First-principles data

* Al4NP3 (space group Amm2): MACE-MPA-0 (machine-learned potential) formation enthalpy -0.67 eV per atom
* Sr3As2P (space group P-62m): TM (remark: doubtful: the gap is so narrow that the bands may be inverted) hole conductivity effective mass (directional harmonic mean) 0.569 m0
* ordered SnS0.2Te0.8 (space group R-3m): DFT-PBEsol average volume per atom 29.4 A^3/atom
* Pb4Cd2S3Se3 (space group C2/m): LAK (remark: doubtful: it includes the strain energy of another functional's geometry) formation enthalpy -0.71 eV per atom
* Al4Cu (space group R-3m): EAM (force field) average volume per atom 15.7 A^3/atom
* Li2KF3 (space group Immm), (010) biaxial strain, ε = +1.6%: DFT-PBEsol ΔE vs. the undeformed cell 1.422 meV per atom, mean in-plane stress σ_∥ (positive = tensile) 1.196 GPa
* K5AuO2Se (space group P4/mmm): DFT-PBEsol c33 71.42 GPa, c44 7.71 GPa, Voigt-Reuss-Hill Poisson ratio ν_VRH 0.297, longitudinal sound velocity v_l (polycrystalline) 3.581 km s⁻¹, polycrystalline transverse sound velocity 1.923 km s⁻¹, Debye temperature derived from elastic moduli 211.2 K
* Bi2MgF8 (space group C2/m): r2SCAN+D3(BJ) formation enthalpy -2.94 eV per atom
* baddeleyite-type NbNO (space group P21/c): MS1 average volume per atom 10.8 A^3/atom [measured: volume 10.65 Å³/atom (diffraction)]
* PtRu (space group P4/mmm), under +6.75% shear between [100] and [001]: GAM lowest Γ-point phonon frequency excluding acoustic modes (imaginary reported as negative) 145.9 1/cm
* Rh5Mg (space group P-62m): DFT-r2SCAN average volume per atom 14.1 A^3/atom
* ScInGeAl (space group P-1): r2SCAN+SOC N(E) within ~0.4 eV of E_F 0.374 states/eV per atom
* ordered CdSe0.5Te0.5 (space group P-4m2): SCAN average volume per atom 31.7 A^3/atom
* Zr3Sc (space group P-6m2): PET-OMat-S (machine-learned potential) lowest Γ-point phonon frequency excluding acoustic modes (imaginary reported as negative) 63.45 1/cm
* CuRuZrSc (space group Imm2): PET-OMat-S (machine-learned potential) frequency of the highest optical mode at Γ in the computed cell 254.7 1/cm
* In2B2P3Sb (space group R3m): DFT-HSE06 average volume per atom 20.0 A^3/atom
* CdSb2 (space group I4122), (110) biaxial strain, ε = -0.75%: DFT-HSE06 calculated E_g^dir 0.681 eV
* In7As2Sb5 (space group R3m): DFT (LDA) calculated energy gap 0.00 eV
* Mg3SrS4 (space group Cmmm): DFT-HSE06 calculated energy gap 3.23 eV
* PdTiBa2O6 (space group Fm-3m): DFT-HSE06 calculated energy gap 2.09 eV
* InGaBi2 (space group I-42d): DFT-HSE06 N(E) within ~0.2 eV of E_F 0.025 states/eV per atom
* Ga3PAs2 (space group P63mc): HSEsol calculated energy gap 1.52 eV
* GaKTe2 (space group I-42d): DFT-PBEsol average volume per atom 35.2 A^3/atom
* Ti2CoRuPt2Al2 (space group C222): DFT-r2SCAN theoretical density 10.24 g cm⁻³, ⟨d_NN⟩ 2.640 angstrom, unit-cell parameter a 5.906 angstrom, b lattice parameter 6.512 angstrom, lattice constant c 5.900 angstrom, average distance d_avg from Co to the 12 nearest atoms 2.745 angstrom
* NbZrAs (space group I4/mmm), keeping the ZrNbSb lattice: DFT-r2SCAN ⟨d_NN⟩ 2.909 angstrom, mean As-site bond distance (CN = 9) 2.925 angstrom
* ordered FeAl1.5Ga0.5 (space group C2), (001) biaxial strain, ε = -0.5%: CHGNet 0.3.0 (machine-learned potential) lowest Γ-point phonon frequency excluding acoustic modes (imaginary reported as negative) 39.43 1/cm
* TaSrF7 (space group P21/m): DFT-r2SCAN average distance d_avg from Ta to the 7 nearest atoms 1.960 angstrom
* NbS2 (space group R-3m): optB88-vdW lowest Γ-point phonon frequency excluding acoustic modes (imaginary reported as negative) 201.9 1/cm
* K2SnH6 (space group Fm-3m): DFT-PBEsol formation enthalpy -0.02 eV per atom
* wolframite-type ScNbO4 (space group P2/c): DFT-PBEsol polycrystalline shear modulus in the Voigt-Reuss-Hill approximation 65.39 GPa, isotropic Young's modulus in the Voigt–Reuss–Hill (VRH) scheme 174.4 GPa, frequency of the highest optical mode at Γ in the computed cell 808.4 1/cm, Voigt-Reuss-Hill Poisson ratio ν_VRH 0.333, longitudinal sound velocity v_l (polycrystalline) 7.349 km s⁻¹, polycrystalline transverse sound velocity 3.674 km s⁻¹
* InAuSr (space group P-1): DFT-r2SCAN average volume per atom 26.8 A^3/atom
* Si3Ge2Sn (space group I-4m2), +1.2% uniaxial strain along [001]: GFN1-xTB (tight binding) ΔE vs. the undeformed cell 0.770 meV per atom, uniaxial normal stress (compression negative) 0.873 GPa